First-principles data

At the PBEsol level, SrSnBi2 (I4/mmm) (-0.8% uniaxial strain along [110]) shows a N(E) within ~0.2 eV of E_F of 0.592 states/eV per atom, an E_strained − E_unstrained of 0.230 meV atom⁻¹ and an applied uniaxial stress (σ > 0 for tension) of -0.402 GPa.
At the MS2 level, Ta2Ir (I4/mcm) shows a calculated bandgap of 0.0 eV.
At the RPBE level, tetragonal AsCNaTi2 (P4mm, no. 99) (ε_[100] = -2.4%, uniaxial) shows an average volume per atom of 20 A^3/atom.
At the PBEsol level, hexagonal FSbSn (P-6m2, no. 187) shows a N(E) within ~0.2 eV of E_F of 0.481 states/eV per atom and a mean carrier speed at the Fermi energy of 6.925 10⁵ m/s.
According to PBE, tetragonal MnPd2Sb4Sm2 (I4/mmm, no. 139) has a unit-cell parameter a of 4.412 angstrom and a lattice constant c of 43.06 angstrom.
According to PBEsol, trigonal GeS7Sb2Sc2 (P-3m1, no. 164) has a calculated minimum direct energy gap of 0.691 eV.
At the AM05 level, orthorhombic N4NbTiZr2 (Pmmm, no. 47) shows a minimum optical phonon frequency ω_min at the Γ point (imaginary modes negative) of 119.8 cm^-1.
At the r2SCAN level, tetragonal FeMnNi3Pt3 (P4mm, no. 99) shows a N(E) within ~0.2 eV of E_F of 0.517 states/eV per atom, a spin polarisation in the vicinity of the Fermi level of -33.89 % and a highest spin moment of any atom of 3.789 μB.
According to PBE, orthorhombic ordered Zr0.5Hf0.5N (Pmmn, no. 59) has an average volume per atom of 12 A^3/atom.
At the PBEsol level, a 2D slab of lithium gallium telluride (LiGaTe2) (remark: doubtful) shows a mean nearest-neighbor separation of 2.725 angstrom and an average distance from the Li site to its 4 nearest neighbors of 2.763 angstrom.
According to PBE, trigonal sulphur (S) (P3121, no. 152) (remark: doubtful: it relaxed to a cell whose proportions differ from the given one's by over 8%) has an elastic stiffness constant C33 of 101.6 GPa, an elastic stiffness constant C44 of 1.93 GPa and a ν_VRH of 0.247. As measured, S (amorphous, glassy) has a Poisson's ratio of 0.379 (273 K).
At the AM05 level, wurtzite AlN (P63mc) (+1.5% shear strain between [0001] and [1-100]) shows an E_strained − E_unstrained of 0.829 meV atom⁻¹ and a τ_shear of 1.693 GPa.
At the PBE+D3 level, rhombohedral Al2Mg3O6 (R3m, no. 160) ((0001)-plane biaxial strain: -1.6%) (remark: doubtful) shows a harmonic average of the effective mass of holes over crystal directions of 4.393 m_e.
According to PET-OMAD-S (machine-learned potential), AuIn (Pm-3m) has a formation energy of -0.1 eV atom⁻¹. Experiment gives AuIn (phase not stated) a formation enthalpy of -10.8 kcal/mol, or -0.234 eV/atom (298.15 K).
According to LDA, MnP-type platinum monogermanide (Pnma, no. 62) ((001)-plane biaxial strain: +1.5%) has an average volume per atom of 16 A^3/atom. Experimentally, unstrained PtGe (Pnma) has a volume of 16.08 Å³/atom (diffraction).
At the LDA level, SnPbO2 (Cmc21) shows a m_e* of 0.25 m_e.
According to PET-OMat-S (machine-learned potential), trigonal Al3NP2 (P3m1, no. 156) (constrained to the Ga3NP2 lattice) (remark: without LO-TO splitting) has a top zone-centre optical mode of 645 cm^-1.
At the PBE0 level, cubic SrSnO3 (Pm-3m) (at 5 GPa) shows a calculated bandgap of 4.3 eV. When SrSnO3 (Pnma) at ambient pressure is measured, the band gap is 4.1 eV.
According to PBE, tetragonal B2Ir5Sc2V (P4/mbm, no. 127) has a magnetization M of 0.1 μB per atom.
According to rigid-ion Morse (force field), rhombohedral Ni2O6TiZr (R3, no. 146) has a minimum optical phonon frequency ω_min at the Γ point (imaginary modes negative) of 158.3 cm^-1.
According to HSE06, rhombohedral AlInMgO4 (R3m, no. 160) (at 3 GPa) has a calculated minimum direct energy gap of 4.393 eV.
At the PBEsol level, AlB2-type titanium diboride ((11-20)-plane biaxial strain: -2%) shows a minimum optical phonon frequency ω_min at the Γ point (imaginary modes negative) of 538.0 cm^-1.
According to PBE, tetragonal NaO6RbTa2 (P4/mmm, no. 123) has a minimum optical phonon frequency ω_min at the Γ point (imaginary modes negative) of -86.61 cm^-1, an orientationally averaged electronic relative permittivity ε_r,∞ of 5.489, a static refractive index n(0) averaged over directions of 2.343 and a linear birefringence (e-ray index minus o-ray index) of 0.004.
At the PBEsol level, orthorhombic AlAsBiGa (I212121, no. 24) ((001)-plane biaxial strain: +1%) shows an average volume per atom of 27 A^3/atom.